Simulation summary

At the DFT (PBE) level, tetragonal CdPd₂La₂ (P4/mbm) (remark: doubtful) shows a N(E) within ~0.2 eV of E_F of 0.694 states/eV per atom. At the DFT (r2SCAN) level, orthorhombic TaNb₂VO₈ (Cmm2) (-1% (001) biaxial strain) shows a longest V–X distance (X = first-shell neighbor) of 2.093 Å and a lattice strain perpendicular to the (001) planes of 0.944 %. At the DFT (PBE) level, monoclinic GaInO₃ (Cm) (+3% (100) biaxial strain) shows a unit-cell parameter a of 12.05 Å, a b-axis lattice constant of 3.323 Å, a unit-cell edge length c of 6.639 Å, a crystal density of 6.073 g/cc, an average distance from each atom to its closest neighbor of 1.987 Å and a shortest center-to-vertex distance in the Ga coordination polyhedron of 1.909 Å. At the GW (G0W0 from PBE) level, monoclinic InS (C2/m) shows a theoretical bandgap of 1.32 eV. In the lab, InS (Pnnm) shows a band gap of 1.9 eV (single crystal, 300 K, optical measurements). At the PBE+D3 level, tetragonal SrSbP (P4/nmm) shows a theoretical bandgap of 0.00 eV. According to DFT (PBE), hexagonal V₂Mn₂CP₂ (P6̄2m) has an E_form of -0.57 eV atom⁻¹. At the DFT (PBE) level, CaCdO2 (P4/mmm) shows an average volume per atom of 14.9 Å^3/atom. At the DFT (PBEsol) level, orthorhombic Au₂Ag (Immm) (-4.5% (001) biaxial strain) shows a N(E) within ~0.2 eV of E_F of 0.291 states/eV per atom, a strain energy per atom of 40.11 meV atom⁻¹ and a direction-averaged in-plane stress σ_ip (positive for tension) of -7.756 GPa. According to GFN1-xTB (tight binding), orthorhombic Al₄GaP₅ (Imm2) (P = 0.5 GPa) has an average volume per atom of 21.5 Å^3/atom. According to DFT (LDA), tetragonal Al₂PN (P4̄m2) (remark: without LO-TO splitting) has a highest-frequency Γ mode without LO–TO splitting of 546 cm^-1. At the DFT (PBEsol) level, rhombohedral Al₈P₃As₅ (R3m) (-1% (0001) biaxial strain) shows an electron effective mass m* of 0.32 mₑ. According to rVV10, trigonal NbSeTe (P3m1) (remark: doubtful) has a N(E) within ~0.4 eV of E_F of 0.800 states/eV per atom. According to PBE+D3(BJ), trigonal ReWNb₂S₈ (P3m1) has a N(E) within ~0.4 eV of E_F of 0.510 states/eV per atom, a spin polarization near E_F of 6.34 % and a largest local magnetic moment (spin contribution) of 0.448 Bohr magnetons. At the DFT (LDA) level, Ru2CoNiSi8 (C2/m) (remark: doubtful: it includes the strain energy of another functional's geometry) shows an E_form of -0.44 eV atom⁻¹. According to PET-OMAD-S (machine-learned potential), cubic ZrLu₃Se₄ (Pm3̄m) has an E_form of -1.39 eV atom⁻¹. At the DFT (r2SCAN) level, a sheet of InGaSe2 (+3.2% uniaxial strain along a shortest lattice vector) (remark: doubtful) shows an electron affinity (EA) of 4.28 eV. At the PW91 level, cubic GeCo (Pm3̄m) shows a theoretical bandgap of 0.00 eV. In the lab, GeCo (P213) shows a band gap of 0 eV (metallic, no gap). According to MACE-MPA-0 (machine-learned potential), V3CrO8 (Cmmm) has an average volume per atom of 10.2 Å^3/atom. According to EAM (force field), hexagonal Ni₆WTa (P6̄m2) (-1.6% (0001) biaxial strain) has a strain energy per atom of 9.284 meV atom⁻¹ and a direction-averaged in-plane stress σ_ip (positive for tension) of -8.230 GPa. According to DFT (PBE), SnGe2Si2 (R3m) (at 4 GPa) has a unit-cell parameter a of 4.042 Å, a unit-cell edge length c of 49.53 Å, a crystal density of 4.552 g/cc, an average distance from each atom to its closest neighbor of 2.422 Å, a shortest center-to-vertex distance in the Ge coordination polyhedron of 2.376 Å and a longest Ge–X distance (X = first-shell neighbor) of 2.631 Å. At the DFT (PBE) level, TiMoC (P3m1) (+1.2% biaxial strain in the (10-10) plane) shows a unit-cell edge length c of 4.882 Å. According to DFT (PBEsol), hexagonal ZnCu₆Ge (P6̄m2) (+1.6% (0001) biaxial strain) has a lattice strain perpendicular to the (0001) planes of -1.118 %. According to SevenNet-0 (machine-learned potential), cubic NbZrCl₆ (Fm3̄m) has a bulk elastic modulus of 34 GPa. According to RPBE, Au has a N(E) within ~0.2 eV of E_F of 0.290 states/eV per atom, an avg. Fermi velocity v_F of 13.59 10⁵ m/s, a Voigt–Reuss–Hill shear modulus of 19.83 GPa, a VRH-averaged elastic modulus E of 56.39 GPa, an elastic stiffness constant C11 of 132.8 GPa and an elastic stiffness constant C12 of 114.0 GPa. Measurements on it find a shear modulus of 27 GPa (fcc), a Young's modulus of 78 GPa (isotropic), a C11 of 186 GPa (fcc) and a C12 of 157 GPa (fcc). At the DFT (PBE) level, In3GaAs2P2 (P-4m2) (remark: doubtful) shows a Voigt–Reuss–Hill shear modulus of 26.39 GPa, a VRH-averaged elastic modulus E of 67.73 GPa, an elastic stiffness constant C11 of 88.41 GPa, an elastic stiffness constant C12 of 31.91 GPa, an elastic stiffness constant C13 of 37.86 GPa and an elastic stiffness constant C33 of 77.24 GPa. According to DFT (PBEsol), monoclinic CrKAs₂O₇ (C2) has a shortest center-to-vertex distance in the O coordination polyhedron of 1.692 Å and a longest O–X distance (X = first-shell neighbor) of 1.791 Å. At the hybrid DFT (HSE06) level, ZrTiPd2Sn2 (P-4m2) shows a theoretical bandgap of 0.75 eV. At the HSE06@PBE level, YAP (AlYO₃) shows a theoretical bandgap of 7.60 eV. At the DFT (PBE) level, a 2D slab of Cd₂AsCl (remark: doubtful) shows a work function of 4.68 eV. At the rSCAN level, SnGe3 (P3m1) (remark: doubtful) shows a N(E) within ~0.2 eV of E_F of 0.047 states/eV per atom. At the r2SCAN+D3(BJ) level, In2PI (R3m) shows a theoretical bandgap of 1.03 eV. According to PET-MAD-S 1.6 (machine-learned potential), orthorhombic NbTiHf₂N₄ (Imma) (ordered, space group Imma, 46% unlike pairs) has an average volume per atom of 10.9 Å^3/atom.